First-principles data

| crystal | space group | case | functional | remark | result | experimental value |
|---|---|---|---|---|---|---|
| alpha-calcium | - | at 6 GPa | PET-OMAD-S (machine-learned potential) | - | volume 31.8 Å³ per atom | Ca (Fm-3m) at ambient pressure: volume = 43.34 Å³/atom (diffraction) |
| InTiAlP3 | P3m1 | - | PET-OMat-S (machine-learned potential) | - | bulk modulus 70 GPa | - |
| cubic cadmium sulphide | F-43m, cubic | - | GW (G0W0@PBE) | - | calculated band gap 2.14 eV | band gap = 2.4 eV (zincblende, 300 K, direct) |
| cubic Cs2AuSbCl6 | Fm-3m, cubic | - | SCAN | - | volume 30.2 Å³ per atom | - |
| KN3 | R-3m | - | PBEsol | - | static dielectric constant 4.5 | KN3 (I4/mcm): static permittivity = 6.9 |
| fluorite cadmium(II) fluoride | Fm-3m, cubic | under biaxial strain of +2.4% in the (001) plane, other dimensions fixed | PBEsol | doubtful | hole mass (harmonic mean over directions) 2.700 m_e | - |
| CaNi2Ge2 | I4/mmm | - | PBEsol | - | bulk modulus 99 GPa | - |
| fcc palladium | - | - | r²SCAN+rVV10 | doubtful | density of states within about 0.4 eV of the Fermi level 1.566 states/eV per atom | - |
| cubic aurous sulfide | Pn-3m, cubic | (001) in-plane biaxial strain of +2% | PBEsol | - | calculated band gap 1.64 eV | - |
| cubic aluminum | Fm-3m, cubic | under biaxial strain of +1.6% in the (111) plane, other dimensions fixed | AM05 | - | resistivity times mean free path, ρλ (in the basal plane) 4.951 10⁻¹⁶ Ω m²; resistivity times mean free path, ρλ (along c) 5.076 10⁻¹⁶ Ω m²; energy relative to the unstrained cell 4.849 meV/atom; mean in-plane stress, positive in tension 2.968 GPa | - |
| HfZrNb2N4 | P-6m2 | - | PBE | - | density of states within about 0.2 eV of the Fermi level 0.397 states/eV per atom | - |
| tetragonal LiBGeO4 | I-4, tetragonal | at 3 GPa | rev-vdW-DF2 | - | calculated smallest direct gap 5.027 eV | - |